First-principles data

When trigonal rubidium sodium iridium bromide Rb₂NaIrBr₆ [No. 164] is calculated with r²SCAN + spin-orbit coupling, the r2SCAN gap with the coupling is 1.83 eV.
We ran r²SCAN + spin-orbit coupling on triclinic C₂₄H₃₄Cl₂N₄NiO₄P₂S₄ [No. 2] and found that its r2SCAN gap with the coupling is 1.80 eV.
We ran r²SCAN + spin-orbit coupling on monoclinic cobalt aluminum chloride CoAlCl₆ [No. 5] and found that its r2SCAN gap with the coupling is 1.86 eV.
When monoclinic lithium bismuth zinc oxide Li₃BiZn₂O₆ [No. 12] is calculated with r²SCAN + spin-orbit coupling, the r2SCAN gap with the coupling is 2.00 eV.
We ran r²SCAN + spin-orbit coupling on tetragonal lanthanum copper oxytelluride [No. 129] and found that its r2SCAN gap with the coupling is 1.32 eV. In the lab, LaCuOTe (P4/nmm) shows a band gap of 2.4 eV (indirect).
When monoclinic C₁₉H₁₈N₂O [No. 9] is calculated with r²SCAN + spin-orbit coupling, the r2SCAN gap with the coupling is 1.99 eV.
We ran r²SCAN + spin-orbit coupling on monoclinic C₄H₄KN₃O₅ [No. 14] and found that its r2SCAN gap with the coupling is 3.92 eV.
When trigonal PbB₂O₃F₂ [No. 157] is calculated with r²SCAN + spin-orbit coupling, the r2SCAN gap with the coupling is 5.22 eV.
When monoclinic C₁₂H₂₄HgI₂O₆ [No. 12] is calculated with r²SCAN + spin-orbit coupling, the r2SCAN gap with the coupling is 3.22 eV.
We ran r²SCAN + spin-orbit coupling on triclinic In(NH₃)₃Cl₃ [No. 2] and found that its r2SCAN gap with the coupling is 4.65 eV.
When BiB4O6(OH)3 [P-1] is calculated with r²SCAN + spin-orbit coupling, the r2SCAN gap with the coupling is 4.27 eV.
We ran r²SCAN + spin-orbit coupling on CsLiZnS2 [I-4m2] and found that its r2SCAN gap with the coupling is 3.15 eV.
When C11H16N2O5S [P-1] is calculated with r²SCAN + spin-orbit coupling, the r2SCAN gap with the coupling is 2.15 eV.
When triclinic (C₄H₈O₂S₂)(C₄H₆O₄) [No. 2] is calculated with r²SCAN + spin-orbit coupling, the r2SCAN gap with the coupling is 4.89 eV.
When monoclinic C₁₃H₁₈BrClO₃ [No. 4] is calculated with r²SCAN + spin-orbit coupling, the r2SCAN gap with the coupling is 4.31 eV.
When KLaTe4 [P4/nbm] is calculated with r²SCAN + spin-orbit coupling, the r2SCAN gap with the coupling is 0.65 eV.
When rhombohedral barium strontium uranium oxide Ba₂SrUO₆ [No. 148] is calculated with r²SCAN + spin-orbit coupling, the r2SCAN gap with the coupling is 2.21 eV.
When monoclinic C₆H₂₄F₆N₂O₂Sn [No. 12] is calculated with r²SCAN + spin-orbit coupling, the r2SCAN gap with the coupling is 5.91 eV.
We ran r²SCAN + spin-orbit coupling on 3R-CuRhO₂ and found that its r2SCAN gap with the coupling is 1.00 eV. In experiments on CuRhO2 (R-3m), the optical gap is 1.9 eV (roughly, at an unstated temperature, by diffuse reflectance, on a powder).
We ran r²SCAN + spin-orbit coupling on triclinic copper niobium oxide CuNbO₃ [No. 2] and found that its r2SCAN gap with the coupling is 1.33 eV. Measurements on CuNbO3 (C2/m) find a band gap of 2.0 eV.
We ran r²SCAN + spin-orbit coupling on trigonal barium strontium magnesium chloride BaSrMgCl₆ [No. 163] and found that its r2SCAN gap with the coupling is 6.06 eV.
We ran r²SCAN + spin-orbit coupling on C10H12S4 [P-1] and found that its r2SCAN gap with the coupling is 1.61 eV.
We ran r²SCAN + spin-orbit coupling on monoclinic C₁₁H₂₀N₂O [No. 4] and found that its r2SCAN gap with the coupling is 4.97 eV.
We ran r²SCAN + spin-orbit coupling on trigonal Sr-Ca-Ag-Bi compound SrCaAg₂Bi₂ [No. 156] and found that its r2SCAN gap with the coupling is 0.00 eV.
We ran r²SCAN + spin-orbit coupling on monoclinic magnesium titanium tantalum nitride Mg₂TiTa₂N₆ [No. 12] and found that its r2SCAN gap with the coupling is 1.05 eV.
When monoclinic sodium thorium sulfide Na₄ThS₄ [No. 12] is calculated with r²SCAN + spin-orbit coupling, the r2SCAN gap with the coupling is 3.01 eV.
When tetragonal Cs-Rb-Au compound CsRb₂Au₃ [No. 123] is calculated with r²SCAN + spin-orbit coupling, the r2SCAN gap with the coupling is 0.74 eV.
When rhombohedral KAtF₂ [No. 166] is calculated with r²SCAN + spin-orbit coupling, the r2SCAN gap with the coupling is 0.93 eV.
We ran r²SCAN + spin-orbit coupling on cubic Ta-Pt-Ga compound TaPtGa [No. 216] and found that its r2SCAN gap with the coupling is 1.09 eV.
We ran r²SCAN + spin-orbit coupling on YPSe2S2 [P-1] and found that its r2SCAN gap with the coupling is 1.72 eV.
We ran r²SCAN + spin-orbit coupling on monoclinic beryllium aluminum fluoride BeAlF₅ [No. 15] and found that its r2SCAN gap with the coupling is 9.21 eV.
When orthorhombic francium magnesium telluride Fr₂MgTe₂ [No. 72] is calculated with r²SCAN + spin-orbit coupling, the r2SCAN gap with the coupling is 2.40 eV.